Simulation summary

* TaSbO5 [Amm2, #38]: DFT (PBEsol) volume 14 Å³/atom
* ZnGeN2 [P-6m2], at 1.5 GPa: vdW-DF-cx volume 12 Å³/atom; vs observed: ZnGeN2 (Pna21) at ambient pressure: volume 11.40 Å³/atom (diffraction)
* Hf3Sr2BaO9 [Cmmm, #65]: MACE-MPA-0 (machine-learned potential) volume 14 Å³/atom
* GaAlNAs [P3m1, #156]: DFT (PBE) volume 17 Å³/atom
* Al3GaIn2N6 [P31c, #159]: PET-MAD-S 1.6+D3(BJ) (machine-learned potential) volume 12 Å³/atom
* Rh: DFT (PBE) volume 14 Å³/atom; vs observed: volume 13.75 Å³/atom (diffraction)
* ordered Hf0.5Zr0.5O2 [P-4m2, #115]: r2SCAN meta-GGA volume 11 Å³/atom
* Ba2SrTi3O9 [Pm], -0.8% biaxial strain in the (001) plane: PET-MAD-S 1.6 (machine-learned potential) volume 13 Å³/atom
* SnMoS4 [Cm], +0.8% uniaxial strain along [010]: DFT-LDA volume 19 Å³/atom
* wurtzite AlSb: revPBE volume 31 Å³/atom; vs observed: AlSb (F-43m): volume 28.86 Å³/atom (diffraction)
* CdMg2O3 [C2/m, #12], +1.5% (100) biaxial strain: PET-OMAD-S (machine-learned potential) volume 11 Å³/atom
* ordered W0.5Mo0.5OS [P-6m2, #187], 6 GPa: PBE+D3(BJ) volume 13 Å³/atom
* Co3Ni [P2/m]: EAM (force field) volume 11 Å³/atom
* GePbO2 [P4mm, #99], 3 GPa: PET-MAD-S 1.6 (machine-learned potential) volume 16 Å³/atom
* ordered In0.5Ga0.5As0.5Sb0.5 [Pmm2, #25]: DFT-LDA volume 28 Å³/atom
* AlPtMo3Nb3 [Pmm2, #25]: r²SCAN+rVV10 volume 16 Å³/atom